Formula	Symmetry	System	Functional	Remark	Result	lab value
ordered GeAs0.5P0.5	-	two-dimensional crystal	PBE	-	CBM depth below vacuum 3.9 eV	-
(010) orthorhombic WPtNi surface	#44	t_film = 5.6 Å	PBE	-	density of electronic states g(E) within roughly 0.2 eV on either side of the Fermi level 1.462 states/eV per atom	-
rhombohedral SbInSeTe2	#160	two-dimensional crystal, 2-layer slab	PBE+D3(BJ)	-	average nearest-neighbour interatomic distance 2.931 Å; z_max − z_min of the atomic positions 16.44 Å; average layer-to-layer distance 9.649 Å	-
hexagonal Na3AgC2O6	#187	-	PBEsol+D3	-	average volume per atom 12 Å^3/atom	-
(001) rocksalt germanium carbide surface	#225	t_film = 19.5 Å	LDA	doubtful: it includes the strain energy of another functional's geometry	surface energy γ 1.0 J/m^2	-
TaW2N3	P31c	-	PBE	-	cell length a 5.030 Å; unit cell dimension c 5.782 Å	-
(11-20) rhombohedral ordered CdS0.5Se0.5 surface	#160	t_film = 6.3 Å	AM05	-	surface energy γ 0.4 J/m^2	-
monoclinic BiSbSeTe2	#12	two-dimensional crystal, 2-layer slab	HSE06@PBE	-	calculated lowest direct band-gap energy E_dir 0.753 eV	-
orthorhombic ordered LaNiGa1.5Al0.5	#65	-	PBE	-	frequency of the lowest Γ-point optical mode (negative values denote imaginary frequencies) 70.27 cm-1	-
2H-WSSe	#186	-	LDA	-	heat of formation -0.8 eV/atom	-
monoclinic VSnS4	#12	two-dimensional crystal, thickness 1 layer	PBE+D3(BJ)	-	cleaving energy 0.4 J/m^2	-
monoclinic ordered Ta0.5Nb0.5Ga3	#12	-	PBE	-	cell length a 9.580 Å; unit cell dimension b 3.833 Å; unit cell dimension c 7.666 Å	-
Tl2TiF6	P-3m1	(11-20) surface, 8.8 Å film	PBEsol+U	-	CBM depth below vacuum 3.6 eV	-
Al8As7Sb	C2	Ga substituting for Al (site 2 of 4), 1 in 16	r²SCAN	-	cell length a 12.83 Å; unit cell dimension b 5.738 Å; unit cell dimension c 11.47 Å; average distance from the impurity site to the 4 nearest atoms 2.501 Å; relative variation of the volume per atom -0.057 %	-
(110) 3C-aluminum nitride surface	-	t_film = 7.7 Å	PBE	-	VBM depth below vacuum 5.5 eV	AlN (P63mc): ionisation energy 9.5 eV (air-exposed epitaxial film, unchanged after sputter and anneal, synchrotron ARUPS)
cubic AlB3N4	#215	-	MACE-MPA-0 (machine-learned potential)	-	heat of formation -1.0 eV/atom	-
GeTiO3	-	Al_Ge center in a sheet, substitution level 1/6	PBEsol	doubtful	work function φ 4.4 eV	-
trigonal hafnia	#164	-	LDA	-	heat of formation -3.6 eV/atom	HfO2 (phase not stated): formation enthalpy -1113 kJ/mol (298 K)
rhombohedral ordered In0.5Ga0.5AlO3	#146	-	PBE	-	average ε∞ 4.021	-
hcp cesium	-	-	PBE	-	cell length a 5.540 Å; unit cell dimension c 8.834 Å; volumetric mass density 1.880 g/cm^3; average nearest-neighbour interatomic distance 5.453 Å; shortest interatomic contact 5.453 Å	Cs (Im-3m): density 1.9 g/cm³ (at STP)
MgZnO2	P3m1	(11-20) surface, 6.5 Å film	SevenNet-0 (machine-learned potential)	-	surface energy γ 1.1 J/m^2	-
(010) orthorhombic niobium(V) oxide surface	#59	t_film = 6.4 Å	HSE06@PBE	-	calculated VBM–CBM gap 3.7 eV	bulk Nb2O5 (phase not stated): band gap 3.4 eV (approximate)
tetragonal AIS	-	-	PBE	-	average volume per atom 25 Å^3/atom	volume 24.16 Å³/atom (diffraction)
rhombohedral ordered CdSe0.5Te0.5	#160	Sb_Te center, substitution level 1/7	PBE+D3(BJ)	doubtful: it includes the strain energy of another functional's geometry	ΔE_sub 1.6 eV	-
trigonal ordered MoS1.5Se0.5	#156	Vac_Mo⁰ center (next to 3 S and 3 Se), 24-atom supercell	PBE+D3(BJ)	-	mean radial displacement of the defect's first coordination shell (positive outward) -0.054 Å; max. displacement of host atoms 0.100 Å	-
orthorhombic Ti2TaNi2PdGe3	#38	-	PBEsol	-	heat of formation -0.6 eV/atom	-
Tl2WCl6	Fm-3m	(111) surface, 17.4 Å film	r²SCAN+SOC	-	work function φ 4.6 eV	-
defect chalcopyrite zinc indium selenide	-	-	LDA	-	average volume per atom 26 Å^3/atom	volume 26.60 Å³/atom (diffraction)
orthorhombic ordered ZrTa0.5Nb0.5N2	#25	Sc_Zr center (site 1 of 2), 25% Sc-doped	vdW-DF-C09	-	density of electronic states g(E) within roughly 0.4 eV on either side of the Fermi level 0.342 states/eV per atom	-
(010) orthorhombic nickel germanide surface	#59	t_film = 6.7 Å	PET-OMat-S (machine-learned potential)	-	surface energy γ 1.1 J/m^2	-
cuprite (copper(I) oxide)	-	P_O center, substitution level 1/8	HSE06	doubtful	calculated widest band gap in the vicinity of the Fermi level 1.602 eV; cell spin magnetic moment 0.999 Bohr magnetons	undoped Cu2O (cuprite, Pn-3m): band gap 2.06 eV
(100) orthorhombic Ga2AlSb3 surface	#44	t_film = 4.3 Å	rVV10	doubtful: it includes the strain energy of another functional's geometry	surface energy γ 0.5 J/m^2	-